First-principles data

CsCl-type RuTi by MS2 → cell volume per atom 14.4 Å^3/atom [observed: volume = 14.47 Å³/atom (diffraction)]